Calculated properties

We ran AM05 on CdHfF₆ in Fm3̄m (remark: without LO-TO splitting) and found that its ω_max(Γ) is 650 cm⁻¹. We ran PET-OMAD-S (machine-learned potential) on Zn₄SSe₂Te in Amm2 (remark: without LO-TO splitting) and found that its ω_max(Γ) is 280 cm⁻¹. When CClN (Pmmn) at ambient pressure is measured, the highest zone-centre phonon is 2210 cm⁻¹ (polycrystal, 78 K, Raman). We ran PET-OMAD-S+D3(BJ) (machine-learned potential) on CClN in Pmmn (pressurized to 6 GPa) (remark: without LO-TO splitting) and found that its ω_max(Γ) is 2243 cm⁻¹. We ran PBEsol on SrPdAg₄ in P6̄m2 (remark: without LO-TO splitting) and found that its ω_max(Γ) is 216 cm⁻¹. When In₅PBi₂Sb₂ in C2/m is calculated with PBEsol (remark: without LO-TO splitting), the ω_max(Γ) is 216 cm⁻¹. As measured, Cu2ZnSnSe4 (I-4) has a highest zone-centre phonon of 236 cm⁻¹ (powder, Raman). When kesterite-type Cu₂ZnSnSe₄ is calculated with vdW-DF2 (remark: without LO-TO splitting), the ω_max(Γ) is 188 cm⁻¹. We ran PET-MAD-S 1.6+D3(BJ) (machine-learned potential) on MoBr₆ in P3̄1m (remark: without LO-TO splitting) and found that its ω_max(Γ) is 244 cm⁻¹. We ran MACE-MPA-0 (machine-learned potential) on RbAlIn₂I₆ in R3 (remark: without LO-TO splitting) and found that its ω_max(Γ) is 211 cm⁻¹.